First-principles data

crystal	space group	system	method	volume per atom [A^3/atom]	experiment
Li₂CdI₄	P-42m, tetragonal	-	r2SCAN	37.2	-
BaSrTe₂O₆	R-3, rhombohedral	-	r2SCAN	19.5	-
MgZnO₂	P4/mmm, tetragonal	-	r2SCAN	9.5	-
scheelite-type calcium molybdenum oxide	-	+2% strain applied along the [001] axis	r²SCAN+rVV10	13.0	unstrained CaMoO4 (I41/a): volume = 12.99 Å³/atom (298 K, diffraction)
Ti4Al	I4/m	-	r²SCAN-L	16.7	-
MgHgS₂	I4₁/amd, tetragonal	-	r2SCAN	19.7	-
La₂BiSb	P4/mmm, tetragonal	-	r2SCAN	36.1	-
CaAg₄Zn₂	I4/mmm, tetragonal	-	r2SCAN	18.3	-
HfIn6	Fm-3m	-	r²SCAN+D3(BJ)-ATM	24.7	-
LuB2C2	I4/mcm	-	PBEsol	9.5	LuB2C2 (P4/mbm): volume = 9.76 Å³/atom (diffraction)
Ti₄O	Pm-3m, cubic	-	MACE-MPA-0 (machine-learned potential)	13.8	-
Ge₅C	I-4m2, tetragonal	-	PBEsol	18.8	-